Compound  Symmetry  Case  expt.  Functional  Remark  Calculated band gap [eV]
Ta₈CoTe  P4/nmm  -  -  r2SCAN+rVV10  -  0.0
SrNiO₂  Fd-3m  -  -  r2SCAN+U  -  2.9
vacancy-ordered double perovskite cesium tin(IV) chloride  -  -  optical gap = 4.39 eV (powder, UV-vis absorption edge)  HSEsol  -  4.2
Cs₃As₇  R3  -  -  HSE  -  1.4
Th₂AsN₂  P-3m1  -  -  r²SCAN  -  0.0
La₅HgN₂  Cmmm  -  -  r²SCAN  -  0.0
lithium orthosilicate  R3m  -  -  HSE  -  7.0
actinium chloride  P6₃/m  -  -  r2SCAN+rVV10  -  5.5
ordered W₀.₅Mo₀.₅Se₂  Pmma  -  W0.5Mo0.5Se2 (monolayer, P63/mmc): optical gap = 1.57 eV (monolayer, 300 K, photoluminescence)  HSE  -  1.4
Pt₂FeGa  I4/mmm  -  -  r²SCAN  -  0.0
YBS₃  Pna2₁  -  -  DD-r2SCANH with spin-orbit coupling  -  3.7
Na2WTcO6  C2/m  -  -  HSE  -  1.1
Rb₂NaScAs₂O₆  P-3m1  -  -  HSE  -  4.6
Fe₂Ge₂O₇  C2/m  -  -  HSE  -  3.8
SbAs₃Se₆  P1  -  -  HSE  -  1.9
LaPtAs  P63/mmc  -  -  HSE  -  0.0
Bi2ZnTiO6  Amm2  -  -  HSE06+D3  -  2.6
PdAu₂Cd₂  I4/mmm  -  -  r²SCAN  -  0.0
cesium hexafluorohafnate  P-3m1  -  -  DD-r2SCANH with spin-orbit coupling  -  12.8
ordered Na₂.₅Li₀.₅As  Pmma  -  -  GGA-PBE  -  0.2
Sr₂Ti₃O₈  C2/m  -  -  an optimally tuned hybrid with spin-orbit coupling  -  5.0
La₄Ti₃O₉S₃  P4/nmm  -  -  r2SCANh  -  1.9
TiTaNi₄  P4/mmm  -  -  r²SCAN  -  0.0
Ca₃Br₂F₄  I4/mmm  -  -  HSE  -  6.3
Cs₅AgSn₄  I-4m2  -  -  GGA-PBE  -  0.3
sodium chlorate  P2₁3  -  -  GGA-PBE  -  5.6
Sr₃Co₂O₅Cl₂  I4/mmm  -  -  r²SCAN  -  0.4
Na₂Ta₃Se₉  Pm  without spin polarization  -  r²SCAN  -  0.0
NdRu₂Si₂  I4/mmm  -  -  r²SCAN  4f levels left out  0.0
KHg₄F₅  I4/mmm  -  -  HSE  -  1.1
Ba5Ta4O15  P-3m1  -  band gap = 3.98 eV (powder, UV-vis diffuse reflectance)  DD-r2SCANH with spin-orbit coupling  -  5.4
TlHg₂GaSe₄  P-42₁c  -  -  HSE  -  2.2